| formula | symmetry | system | theory | remark | result | observed |
|---|---|---|---|---|---|---|
| Pd3Au | I4/mmm | - | PBEsol+DMFT | - | largest lasting moment of a d shell in the paramagnet 0.114 μB; largest instantaneous moment of a d shell 0.694 μB; mass enhancement of the quasiparticles 1.201 | - |
| Rb2HfCl4Br2 | I4/mmm | - | hybrid DFT (HSE06) | doubtful | hole mass (harmonic mean over directions) 1.362 m_e | - |
| Gd2AsO2 | I4/mmm | - | hybrid DFT (HSE06) | - | formation energy -2.7 eV/atom | - |
| Zr4VWN6 | C2/m | - | SevenNet-0 (machine-learned potential) | not the ground state | shear modulus (Hill average) 45.02 GPa; Young's modulus (Hill average) 127.8 GPa; highest zone-centre vibration of the computed cell 477.3 cm⁻¹; Poisson's ratio (Hill average) 0.419; longitudinal speed of sound in a polycrystal 6.246 km/s; transverse speed of sound in a polycrystal 2.325 km/s | - |
| PdPt5Ge3 | Amm2 | - | HISS | doubtful: the cell and its end members may not have kept one structure | energy of mixing from Pt2Ge and Pd2Ge in the P-62m structure -25.42 meV/atom | - |
| Hf2TaSe4Te2 | C2/m | - | rev-vdW-DF2 | doubtful | density of states within about 0.2 eV of the Fermi level 0.379 states/eV per atom | - |
| hexagonal Sb2Te | P-3m1 | uniaxially strained by +1.6% along [1-100] | vdW-DF | - | computed band gap 0.0 eV | - |
| AuCu4In | P3m1 | - | OFR2 | - | formation energy 0.2 eV/atom | - |
| Sr2Si3Al | P-6m2 | on the lattice of Sr2Ga3Al | DFT (r2SCAN) | doubtful | density of states within about 0.2 eV of the Fermi level 0.449 states/eV per atom | - |
| AgCu | Amm2 | - | PBEsol+D3(BJ) | doubtful: it includes the strain energy of another functional's geometry | formation energy 0.5 eV/atom | - |
| SrThCl6 | R-3 | strained +0.75% in shear between [11-20] and [0001] | RS-DDH | doubtful: the k-points may have missed a band edge, or a crossing of bands | computed band gap 8.2 eV | - |
| cadmium oxide (CdO) | I4/m | uniaxially strained by +3.6% along [100] | DFT (PBEsol) | without LO-TO splitting | highest zone-center phonon 538 cm-1 | unstrained CdO (rocksalt, Fm-3m): highest zone-centre phonon 262 cm⁻¹ (infrared measurements) |